Simulation summary

We ran r²SCAN on GdCu2Ge2 (I4/mmm) and found that its free-carrier plasma frequency is 4.51 eV, its RMS Fermi velocity is 7.38 ×10⁵ m/s, its electrical resistivity times electron MFP is 18.8 ×10⁻¹⁶ Ω m², its minimum plasma frequency is 4.29 eV, its largest principal value of ω_p is 4.61 eV and its ρλ along the most favorable axis is 18.1 ×10⁻¹⁶ Ω m². In the lab, it shows a plasma energy of 3.34 eV (in the basal plane, 295 K, Drude-Lorentz fit of reflectivity). When Hf2Zr3Fe2 (C2/m) is calculated with r²SCAN, the volume per atom is 19.4 Å^3/atom. When Fr2KGaCl6 (Fm-3m) is calculated with r2SCAN+rVV10, the electric field gradient (EFG) V_zz at francium nuclei is 0.00 ×10²¹ V/m², the electric field gradient (EFG) V_zz at potassium nuclei is 0.00 ×10²¹ V/m², the electric field gradient (EFG) V_zz at gallium nuclei is 0.00 ×10²¹ V/m², the electric field gradient (EFG) V_zz at chlorine nuclei is 12.6 ×10²¹ V/m², the electric field gradient asymmetry η at the chlorine nucleus is 0.00 and the Cl quadrupolar coupling magnitude is 24.8 MHz. When La5Ir3In2 (I213) is calculated with r²SCAN, the bulk modulus B_0 is 71 GPa. We ran r²SCAN on YPd7Zn5 (Imm2) and found that its L* value is 80, its CIE a* is 0.00, its b* coordinate in CIELAB colour space is 3 and its CIE 1976 a,b chroma is 3. We ran r²SCAN on K2Cr2PuS6 (C2/m) and found that its K 3p orbital occupancy per atom is 6.0, its occupied K 3p band center relative to the valence band maximum is -14.00 eV, its Cr 3d orbital occupancy per atom is 4.7, its occupied Cr 3d band center relative to the valence band maximum is -2.22 eV, its Pu 6d orbital occupancy per atom is 2.4 and its Pu 5f orbital occupancy per atom is 5.1. When K2PtSe2 (Immm) is calculated with r2SCAN+rVV10, the average QTAIM atomic volume of K is 21.0 Å3, the average QTAIM atomic volume of Pt is 25.8 Å3 and the average QTAIM atomic volume of Se is 32.1 Å3. We ran r2SCAN+rVV10 on LiTl2TbCl6 (P21/c) and found that its Li–Cl nearest-neighbor distance is 2.55 angstrom, its Tb–Cl nearest-neighbor distance is 2.63 angstrom and its Tl–Cl nearest-neighbor distance is 3.21 angstrom. We ran r²SCAN on Ag2SnV3S6 (P-62m) and found that its magnetization M is 0.00 μB/atom. We ran r2SCAN+SOC on Na2MoS4 (P21/m) and found that its r2SCAN+SOC band gap is 1.41 eV. We ran r²SCAN on Pd4Cu3Al (I4/mmm) and found that its average QTAIM atomic volume of Pd is 16.9 Å3, its average QTAIM atomic volume of Cu is 11.0 Å3 and its average QTAIM atomic volume of Al is 6.0 Å3. When Mg2AlTaN4 (Pmn21) is calculated with r2SCAN shifted to the HSE06 gap, the refractive index in the long-wavelength limit is 2.17, the optical dielectric constant is 4.72, the index of refraction n for 589 nm light is 2.23, the optical anisotropy Δn in the long-wavelength limit is 0.066, the double refraction for 589 nm light is 0.076 and the Abbe coefficient is 29. We ran r2SCAN+U+rVV10 on Cs3NiBr5 (C2/m) and found that its J_s is 0.069 T. We ran r2SCAN+SOC on Cr5Ir (P4/mmm) and found that its m_L(Ir) with spins along the c direction is -0.144 μ_B and its μ_orb of Ir (spins ∥ [110]) is -0.138 μ_B. We ran r²SCAN on Ag3GeF9 (C2/c) and found that its maximum spin moment within an atomic sphere is 0.31 μ_B and its total energy of the lowest non-AM ordering minus that of the lowest AM ordering is -8.6 meV per magnetic atom. We ran r²SCAN on SrLaPd2 (P21/m) and found that its modulus of rigidity is 19.3 GPa, its modulus of elasticity in tension is 51.6 GPa, its Poisson coefficient is 0.34, its ρ is 6.86 g/cc, its B is 52.3 GPa and its universal anisotropic index is 0.66. We ran HSE06 on SrPb2US6 (R3) and found that its theoretical band gap is 2.03 eV. We ran r2SCAN+U on RbYPuCl6 (P-31c) and found that its VBM offset between the two spin channels is 4.91 eV and its opposite-spin conduction band edge above the CBM is 0.13 eV. When AcCoRhO6 (P312) is calculated with HSE06, the theoretical band gap is 0.75 eV. We ran r²SCAN on Ti5WRu6 (Immm) and found that its density of states at the Fermi level is 0.42 per eV per atom. When Tl4HgU3O12 (Im-3m) is calculated with r²SCAN, the m*_DOS (electrons) is 7.0 m₀, the effective density of states in the conduction band at room temperature is 4.6e+20 per cm³, the energy separation to the next conduction band is 0.00 eV, the m_h* is 1.0 m₀, the density of states effective mass of holes is 2.3 m₀ and the hole effective density of states (Nv) at room temperature is 8.6e+19 per cm³. We ran r2SCAN+rVV10 on Hg2SeO2F2 (P2/c) and found that its F 2p orbital occupancy per atom is 5.6 and its occupied F 2p band center relative to the valence band maximum is -3.13 eV. We ran r2SCAN+rVV10 on LiSrSeCl (R-3m) and found that its ΔE_f is -2.19 eV per atom. We ran r2SCAN+rVV10 on BaCa2CdCl8 (P2/m) and found that its Cd–Cl nearest-neighbor distance is 2.61 angstrom, its Ca–Cl nearest-neighbor distance is 2.72 angstrom and its Ba–Cl nearest-neighbor distance is 3.01 angstrom.